DFT results

- trigonal Fe5In (P-3m1): r2SCAN (remark: without LO-TO splitting) highest optical phonon frequency at Γ 303 cm-1
- tetragonal NbO4Sr2 (I4/mmm): r2SCAN (remark: without LO-TO splitting) highest optical phonon frequency at Γ 626 cm-1
- orthorhombic Al5PtTi2 (Cmmm): EAM (force field) (remark: without LO-TO splitting) highest optical phonon frequency at Γ 302 cm-1
- trigonal ordered In0.5Ga0.5As (P3m1): PBEsol (remark: without LO-TO splitting) highest optical phonon frequency at Γ 244 cm-1
- orthorhombic GeHfO8Si2 (Cmm2): r2SCAN (remark: without LO-TO splitting) highest optical phonon frequency at Γ 908 cm-1
- Ti2Mo2Cu (I4/mmm): PBEsol (remark: without LO-TO splitting) highest optical phonon frequency at Γ 281 cm-1
- monoclinic HfPtSe6Sn (Cm): MACE-MPA-0+D3(BJ) (machine-learned potential) (remark: without LO-TO splitting) highest optical phonon frequency at Γ 209 cm-1
- monoclinic ordered Zn0.5Cd0.5S0.5Se0.5 (Cm): PBEsol (remark: without LO-TO splitting) highest optical phonon frequency at Γ 299 cm-1
- orthorhombic O2Pb (Pnma): HSE06 (remark: without LO-TO splitting) highest optical phonon frequency at Γ 583 cm-1 [experimental value: O2Pb (P42/mnm): highest zone-centre phonon 653 cm⁻¹ (Raman)]
- orthorhombic Al2SSe2 (Imm2): PET-OMat-S (machine-learned potential) (remark: without LO-TO splitting) highest optical phonon frequency at Γ 471 cm-1
- trigonal GaSbSi (P-3m1): SevenNet-l3i5 (machine-learned potential) (remark: without LO-TO splitting) highest optical phonon frequency at Γ 400 cm-1
- rhombohedral ordered HgSe0.8Te0.2 (R3m): PBEsol (remark: without LO-TO splitting) highest optical phonon frequency at Γ 174 cm-1
- tetragonal AuInNi2 (P4/mmm): HSE06 (remark: without LO-TO splitting) highest optical phonon frequency at Γ 219 cm-1
- trigonal ordered FrZn0.5Cd0.5I3 (P-3m1): PBEsol (remark: without LO-TO splitting) highest optical phonon frequency at Γ 148 cm-1
- V2S5 (C2/c): PBEsol (remark: without LO-TO splitting) highest optical phonon frequency at Γ 403 cm-1
- Hf2Cr3Mn (R-3m), +3.6% uniaxial strain along [11-20], other dimensions held: PBEsol (remark: without LO-TO splitting) highest optical phonon frequency at Γ 334 cm-1